Simulation summary

ilmenite NiTiO$_{3}$ (space group R$\bar{3}$), (0001) face, t$_{film}$ = 9.0 Å
functional: DFT (PBE)
remark: not the ground state
largest spin moment on one atom: 1.484 μB

LuScFe$_{4}$O$_{8}$ (space group C2/m)
functional: hybrid DFT (HSE06)
remark: not the ground state
largest spin moment on one atom: 3.712 μB

CrF$_{2}$ (space group P2$_{1}$/c), (001) face, t$_{film}$ = 7.1 Å
functional: DFT (PBEsol)
largest spin moment on one atom: 3.063 μB

WMoS4 (space group P-3m1), Bi substituting for Mo, 1 in 8
functional: DFT-LDA
largest spin moment on one atom: 0.159 μB

Mg$_{5}$ZnO$_{6}$ (space group C2/m), $\mathrm{N_{O}}$ center (next to 5 Mg and 1 Zn), with 8.33% nitrogen
functional: DFT (PBE)
remark: doubtful
largest spin moment on one atom: 0.419 μB

MnZnTe$_{2}$ (space group R3m)
functional: DFT (PBE)
remark: not the ground state
largest spin moment on one atom: 4.476 μB

VO$_{2}$, thin film exposing the (100) face, t ≈ 11 Å, outermost O atoms replaced with S
functional: DFT-LDA
remark: doubtful
largest spin moment on one atom: 0.688 μB

Ce$_{2}$NAs, thin film exposing the (11$\bar{2}$0) face, ca. 8 Å thick, in the ordered crystal's own setting, outermost Ce sites occupied by Y
functional: DFT (r2SCAN)
largest spin moment on one atom: 0.703 μB

Mo$_{3}$Ir (space group Pm$\bar{3}$n), $\mathrm{Co_{Ir}}$ center, site fraction 1/8
functional: DFT (PBEsol)
remark: doubtful
largest spin moment on one atom: 1.037 μB

Rb2MoAgCl6 (space group Fm-3m), neutral Rb vacancy, 30-atom cell
functional: vdW-DF-C09
largest spin moment on one atom: 2.303 μB

NiO (space group R$\bar{3}$m)
functional: DFT (PBEsol)
largest spin moment on one atom: 1.264 μB
measured: ordered moment 2 μB (rhombohedral, for Ni, neutron diffraction)

TiVO$_{4}$ (space group Pc), (010) face, t$_{film}$ = 4.6 Å
functional: DFT (PBE)
largest spin moment on one atom: 0.880 μB

α-MoCl$_{3}$ (space group C2/m), freestanding sheet, 1 monolayer
functional: DFT (PBEsol)
largest spin moment on one atom: 0.754 μB

cubic SrTiO$_{3}$, neutral $\mathrm{V_{Sr}}$ center, 35-atom supercell
functional: DFT (PBEsol)
largest spin moment on one atom: 0.102 μB

MnBi$_{2}$Te$_{4}$ (space group R$\bar{3}$m), freestanding sheet, 1 monolayer
functional: r2SCAN+D3(BJ)
largest spin moment on one atom: 4.378 μB

Sr$_{4}$AlTaO$_{8}$ (space group C2/m), $\mathrm{N_{O}}$ center (next to 1 Ta), with 6.25% nitrogen
functional: DFT (PBE)
remark: doubtful
largest spin moment on one atom: 0.546 μB

InSbNi$_{2}$O$_{6}$ (space group R3)
functional: TPSS
remark: not the ground state
largest spin moment on one atom: 1.612 μB
measured: ordered moment 1.89 μB (trigonal corundum-related Ni3TeO6 type, for Ni, 1.7 K, neutron powder diffraction)

CrCl$_{3}$, freestanding sheet
functional: DFT (PBE)
largest spin moment on one atom: 2.694 μB

FePS3 (space group C2/m), sheet, 1 layer
functional: DFT (PBE)
largest spin moment on one atom: 3.253 μB

MnPS$_{3}$ (space group C2/m), freestanding sheet, 1 monolayer
functional: rev-vdW-DF2
remark: not the ground state
largest spin moment on one atom: 4.277 μB

Li$_{2}$MnO$_{2}$F (space group Cc), (010) face, t$_{film}$ = 8.7 Å
functional: MS2
largest spin moment on one atom: 3.634 μB

stannite-type Cu$_{2}$ZnSnS$_{4}$, neutral $\mathrm{Zn_{Sn}}$ center, 32-atom supercell
functional: DFT (PBEsol)
largest spin moment on one atom: 0.000 μB

CdMnBr$_{3}$Cl, freestanding sheet
functional: WC
largest spin moment on one atom: 4.362 μB

NiGa$_{2}$S$_{4}$ (space group P$\bar{3}$m1)
functional: r2SCAN+D3(BJ)
remark: not the ground state
largest spin moment on one atom: 1.385 μB

Fe3Al (space group Fm-3m)
functional: WC
largest spin moment on one atom: 2.289 μB
measured: ordered moment 1.46 μB (D03, for Fe, Fe1 site)

MgNi2O3 (space group P-3m1), (10-10) surface, 7.7 Å film
functional: PW91
largest spin moment on one atom: 1.502 μB

Zn$_{3}$S$_{2}$Se (space group Cm), neutral $\mathrm{V_{Zn}}$ center (site 1 of 6), 36-atom supercell
functional: DFT-LDA
largest spin moment on one atom: 0.010 μB

cubic elpasolite Rb$_{2}$KCrF$_{6}$, (110) face, t$_{film}$ = 9.5 Å
functional: DFT (PBE)
largest spin moment on one atom: 2.360 μB

CdMnTe$_{2}$ (space group Cm)
functional: DFT (PBEsol)
largest spin moment on one atom: 4.101 μB

CrF$_{3}$ (space group R$\bar{3}$c)
functional: mBJ
largest spin moment on one atom: 2.767 μB
measured: ordered moment 3 μB (for Cr, 4.2 K)

Li$_{4}$CuFeCl$_{8}$ (space group C2/m)
functional: hybrid DFT (HSE06)
largest spin moment on one atom: 3.727 μB

MnZnF$_{4}$ (space group Cmmm)
functional: DFT (PBE)
largest spin moment on one atom: 4.575 μB